Calculated properties

Formula	Symmetry	Case	Method	Remark	Result	lab value
PbGeF₄	No. 4	-	SevenNet-l3i5 (machine-learned potential)	doubtful: it includes the strain energy of another functional's geometry	E_f -2.3 eV atom⁻¹	-
TiTaC₂	No. 166	(11-20) surface plane, 7.7 Å film	PBE	-	average DOS within approximately ±0.2 eV of the Fermi level 0.354 states/eV per atom	-
PbSi₅	No. 156	(11-20) surface plane, 6.0 Å film	LDA	-	average DOS within approximately ±0.2 eV of the Fermi level 0.391 states/eV per atom	-
SiCO4	P21	B substituting for C, 1 in 4	HSE06	-	theoretical maximum bandgap in the neighbourhood of the Fermi energy 7.306 eV; theoretical HOMO-LUMO energy gap ΔE_HL 0.574 eV; total magnetization of the cell 1 μ_B; largest atomic spin magnetic moment 0.361 μ_B	-
BaLiAgGeSe₄	No. 82	-	MACE-MPA-0 (machine-learned potential)	-	bulk modulus 33 GPa	-
CdZnSe₂	No. 115	neutral Cd-on-Zn antisite defect (Cd_Zn), under +3% of biaxial strain in the (001) plane, 32-atom cell, from the pure elements	PET-OMat-S (machine-learned potential)	-	formation enthalpy 0.1 eV	-
RuPt	No. 187	(11-20) surface plane, 8.2 Å film	PBEsol	-	surface energy 2.7 J/m^2	-
HfNb₂VO₈	No. 10	-	LDA	doubtful: it includes the strain energy of another functional's geometry	E_f -3.3 eV atom⁻¹	-
HfTiS4	P2/m	sheet, 2 layers	HSEsol	doubtful: the step to a band edge, which was taken from another method's bands, may not hold here	IP 6.5 eV	-
kappa-Fe₃AlC	No. 221	-	PBEsol	doubtful	mean atomic volume 10 A^3/atom	-
Cs2CdSe2O6	R-3m	Zn substituting for Cd, 1 in 4	PBE0@PBE	-	theoretical maximum bandgap in the neighbourhood of the Fermi energy 6.196 eV; theoretical HOMO-LUMO energy gap ΔE_HL 6.196 eV	-
SnSi3	I-42d	-	GFN1-xTB (tight binding)	-	mean atomic volume 18 A^3/atom	-
Ga3AsSb2	Imm2	(010) surface, 6.3 Å film	PBEsol	-	surface energy 0.6 J/m^2	-
manganese aluminum (MnAl)	No. 123	(110) surface plane, 15.5 Å film	PET-OMat-S (machine-learned potential)	-	surface energy 1.8 J/m^2	-
yttrium trifluoride (YF₃)	No. 221	-	PBE	-	mean atomic volume 21 A^3/atom	YF3 (Pnma): volume 11.95 Å³/atom (diffraction)
Mg₂CdZnO₄	No. 123	substitutional N impurity at the O site (N_O) (next to 2 Cd and 4 Mg), 1 in 16	PBEsol	-	substitutional energy 4.5 eV	-
InGa₅Se₃S₃	-	ultrathin sheet	MACE-MPA-0 (machine-learned potential)	-	ΔE_mix vs. isostructural 2D In₂SeS and 2D Ga₂SeS 8.285 meV per atom	-
CaInSb	No. 160	-	PBEsol	doubtful	average DOS within approximately ±0.4 eV of the Fermi level 0.155 states/eV per atom	-
bcc tungsten	-	(111) surface plane, 10.1 Å film	spline MEAM (force field)	-	surface energy 3.8 J/m^2	W (Im-3m): mean surface energy 2.8 J/m² (solid-vapor surface)
MgZnO₂	No. 156	(11-20) surface plane, 4.9 Å film	PBEsol	-	CBM depth below vacuum 3.4 eV	-
zincblende boron phosphide	No. 216	(110) surface plane, 11.2 Å film	revPBE	-	IP 5.5 eV	-
NbWS₄	No. 51	ultrathin sheet, 2 layers	r2SCAN+D3(BJ)	-	average DOS within approximately ±0.2 eV of the Fermi level 0.410 states/eV per atom	-
InBP2	R3m	-	LDA	doubtful: it includes the strain energy of another functional's geometry	E_f 0.1 eV atom⁻¹	-
MgZnSn₂O₆	No. 146	neutral Zn-on-Sn antisite defect (Zn_Sn) (site 2 of 2), 40-atom cell	PBEsol	-	average outward movement of the atoms coordinating the defect site -0.005 Å; maximum displacement of a host atom from its unrelaxed position 0.091 Å	-